LiOCN (R3m) by HSE06 hybrid DFT => calculated band gap 6.34 eV
Bi2HfTeO7 (P1) by HSE06 hybrid DFT => calculated band gap 3.67 eV
O11S2TeZn3 (P1) by DD-r2SCANH with spin-orbit coupling => calculated band gap 7.65 eV
Cs3AuF4 (cesium gold fluoride) (Pm-3m) by r2SCAN meta-GGA => calculated band gap 0.82 eV
NaYSe2 (sodium yttrium selenide) (R-3m) by HSEsol => calculated band gap 2.59 eV
cadmium hydroxybromide (P63mc) by HSE06 hybrid DFT => calculated band gap 2.89 eV
LaB2C2 (P4/mbm) by r2SCAN meta-GGA => calculated band gap 0.00 eV
perovskite dysprosium orthogallate by HSE06 hybrid DFT (remark: 4f levels left out) => calculated band gap 5.79 eV
Sc6ZrAs3 (P63mc) by r2SCAN meta-GGA => calculated band gap 0.00 eV
Rb2Pb3O7 (rubidium lead oxide) (P31m) by HSE06 hybrid DFT => calculated band gap 1.81 eV
Cl3I3O7S2 (P1) by DD-RSH-CAM with spin-orbit coupling => calculated band gap 3.89 eV
Rb2BaMgBr6 (rubidium barium magnesium bromide) (Fm-3m) by HSE06 hybrid DFT => calculated band gap 5.04 eV
lead metatantalate (P-31m) by HSE06 hybrid DFT => calculated band gap 3.93 eV
CeRuPb intermetallic (P4/nmm) by HSE06 hybrid DFT => calculated band gap 0.00 eV
lithium perchlorate (I-4) by HSE06 hybrid DFT => calculated band gap 8.31 eV
Ac2ThSnS3 (actinium thorium tin sulfide) (Cc) by HSE06 hybrid DFT => calculated band gap 0.46 eV
potassium scandium diphosphate (P312) by DD-r2SCANH => calculated band gap 9.71 eV
C2Ca2Li3N13 (C2/m) by r2SCAN+rVV10 => calculated band gap 3.74 eV
K4SnSe4 (potassium tin selenide) (P-421c) by GGA-PBE => calculated band gap 1.78 eV
Pb3SeTe2 (P-3m1) by HSE06 hybrid DFT => calculated band gap 0.99 eV
Sr2RhH5 (strontium rhodium hydride) (P4/nmm) by HSE06 hybrid DFT => calculated band gap 1.27 eV
strontium orthovanadate (R-3m) by HSE06 hybrid DFT => calculated band gap 5.29 eV; vs measured: band gap = 3.45 eV (powder, 295 K, UV-visible diffuse reflectance)
namansilite (MnNaO6Si2) by r2SCAN meta-GGA => calculated band gap 1.01 eV
CsTeF7 (R3) by HSE06 hybrid DFT => calculated band gap 5.89 eV